Computed values

TaGe2 (P6_222, no. 180), at 15 GPa / GGA-PBEsol / volume 15 Å^3/atom; vs observed: TaGe2 (P6222) at ambient pressure: volume 15.79 Å³/atom (diffraction)
K2AcLaTe4 (P2/m) / DFT-LDA / calculated smallest valence-to-conduction band gap at the same k-point 1.663 eV
Cs2KOBr (P4/mmm, no. 123) / SevenNet-l3i5 (machine-learned potential) / ΔE_f -1.3 eV per atom
GeSi3C3Sn (Pm) / GGA-PBEsol / density of electronic states g(E) within roughly 0.2 eV on either side of the Fermi level 0.125 states/eV per atom / Voigt–Reuss–Hill shear modulus 90.48 GPa / VRH-averaged elastic modulus E 224.5 GPa / ν (Hill average) 0.240 / hardness (Vickers, empirical estimate) 13.66 GPa / longitudinal wave speed c_L in a polycrystal 7.532 km s⁻¹
SrHgSn (P6_3mc, no. 186), -2% uniaxial strain along [0001] / HSE06 hybrid DFT / calculated electronic band gap 0.0 eV
VCo2Zn (P4/mmm, no. 123) / HSE06 hybrid DFT (remark: doubtful: the cell is unstable against strain in DFT) / C11 250.3 GPa / C12 278.7 GPa / C13 125.6 GPa / C33 294.4 GPa / C44 85.11 GPa
KRbNaBiF6 (F-43m, no. 216) / PBEsol+D3(BJ)-ATM (remark: without LO-TO splitting) / top zone-centre optical mode 491 1/cm
wurtzite BeO (P63mc) / AFQMC / crystal binding energy relative to isolated atoms 6.196 eV per atom; vs observed: cohesive energy 1183.1 kJ/mol (298 K, enthalpy of atomisation at 298.15 K)
BiSbTe (C2/m), at 1 GPa / r2SCAN+D3(BJ) / a-axis length 6.126 angstrom / cell length b 6.100 angstrom / lattice parameter c 10.58 angstrom / volumetric mass density 7.722 g/cc / ⟨d_NN⟩ 2.963 angstrom / average distance from the Sb site to the atoms in its nearest-neighbour shell 2.888 angstrom
TaNiCu2 (P4mm, no. 99) / HISS / volume 13 Å^3/atom
Zr4CB3 (P2/m, no. 10) / MACE-MPA-0 (machine-learned potential) / bulk modulus B_0 154 GPa
Si (C2/m), +2% uniaxial strain along [100], other dimensions held / HSE12s / calculated electronic band gap 0.9 eV; vs observed: unstrained Si (Fd-3m): band gap 1.17 eV (0 K)
ZrRhBi (F-43m, no. 216), -1% biaxial strain in the (001) plane / r2SCAN meta-GGA (remark: without LO-TO splitting) / top zone-centre optical mode 197 1/cm
Al3P2As (I-4m2, no. 119) / TASK (remark: doubtful) / conduction-band effective mass 0.32 m₀
Cs2CuCl (Cmcm) / PET-MAD-S 1.6 (machine-learned potential) / bulk modulus B_0 11 GPa
Li2Ag2SeTe (P-6m2) / r2SCAN0 / calculated smallest valence-to-conduction band gap at the same k-point 1.406 eV
CaGeTe2 (R-3m, no. 166) / GGA-PBEsol (remark: without LO-TO splitting) / top zone-centre optical mode 195 1/cm
Al2TeSe4 (I4/m, no. 87) / PBEsol+D3(BJ) / C44 25.08 GPa / ν (Hill average) 0.184 / longitudinal wave speed c_L in a polycrystal 3.806 km s⁻¹ / v_t (polycrystal) 2.368 km s⁻¹ / elastic Debye temperature θ_D 272.1 K
BeHgZn3S5 (R3m) / GGA-PBEsol (remark: without LO-TO splitting) / top zone-centre optical mode 590 1/cm
MgAl5 (P-62m, no. 189) / GGA-PBEsol / direction-averaged ω_p 10.70 eV / ab-plane unscreened plasma frequency 10.56 eV / intraband plasma frequency ω_p (E ∥ c) 10.98 eV / orientationally averaged ρλ figure of merit 5.967 10⁻¹⁶ Ω m² / product of resistivity and electron mean free path in the ab plane 6.208 10⁻¹⁶ Ω m² / ρλ product along [001] 5.538 10⁻¹⁶ Ω m²
IrRh7 (Fm-3m, no. 225) / r2SCAN meta-GGA / ΔE_f 0.0 eV per atom
Ca6S5Se (C2/m, no. 12), at 6 GPa / HSE06 hybrid DFT / calculated electronic band gap 3.1 eV
MoSi2-type Au2Al, +1% biaxial strain in the (001) plane, other dimensions held / r2SCAN meta-GGA / softest optical mode frequency at q = 0 (negative if unstable) 81.92 1/cm
WNi2Au (P4/mmm, no. 123) / r2SCAN+rVV10 / volume 13 Å^3/atom
Ta2Ti5 (I4/mmm, no. 139) / GGA-PBEsol / ΔE_f 0.1 eV per atom
Ag2HgSiSTe3 (Cm, no. 8) / HSEsol+SOC / volume 28 Å^3/atom
TeSO6 (R-3) / GGA-PBEsol / ε(0) 22
Ti2Cu3Ga (R-3m, no. 166) / PET-OMat-S (machine-learned potential) / volume 14 Å^3/atom
HfNb (Fd-3m, no. 227) / BEEF-vdW / volume 20 Å^3/atom
CuAg2Pd (I4/mmm, no. 139) / optB88-vdW (remark: without LO-TO splitting) / top zone-centre optical mode 188 1/cm
ScRuCo2C (P4/mmm, no. 123), -1% biaxial strain in the (001) plane / PET-OMat-S (machine-learned potential) (remark: without LO-TO splitting) / top zone-centre optical mode 579 1/cm
CaCo2Si2 (I4/mmm), +2.4% biaxial strain in the (001) plane, other dimensions held / HSE06 hybrid DFT / density of electronic states g(E) within roughly 0.2 eV on either side of the Fermi level 0.223 states/eV per atom / E(ε) − E(0) 16.86 meV per atom / average in-plane normal stress (+ tensile, − compressive) 7.277 GPa